DFT results

## Al3Ga2P5 (space group Imm2)
PBEsol results
formation enthalpy: -0.5 eV atom⁻¹

## monoclinic ordered SrS₀.₈Se₀.₂ (space group C2/m, no. 12)
r2SCAN results
formation enthalpy: -2.5 eV atom⁻¹

## monoclinic calcium vanadium oxide (Ca₃V₂O₈) (space group C2/m, no. 12), W_V center, 1 in every 8 substituted
DD-RSH-CAM results
remark: doubtful
computed width of the largest electronic gap close to EF: 5.030 eV
experiment: undoped Ca3V2O8 (R3c): band gap 3.55 eV (powder, UV-vis diffuse reflectance)

## triclinic BaBiBO₄ (space group P-1, no. 2), V_O× center (site 1 of 3), 28-atom supercell, elemental reference states
LDA results
remark: doubtful: it includes the strain energy of another functional's geometry
defect formation energy: 6.0 eV

## monoclinic Zn₂Si₂PAs₃ (space group C2, no. 5), Te_P center, 1 in every 4 substituted
r2SCAN results
ΔE_sub: 1.8 eV

## monoclinic tungsten tin sulfide (WSnS₄) (space group Cm, no. 8), atomically thin sheet, 1-layer slab
rMS-RPBEl results
D(E) averaged from about 0.2 eV below to about 0.2 eV above EF: 0.307 states/eV per atom

## Na2In2SiS6 (space group Cc), B substituting for Si, 1 in 4
r²SCAN+rVV10 results
total spin magnetic moment of the cell: 1 μB
maximum site-projected spin moment: 0.267 μB

## tetragonal intermetallic Fe₃CoNi (space group P4mm, no. 99)
vdW-DF-C09 results
net spin moment: 1.6 Bohr magnetons per atom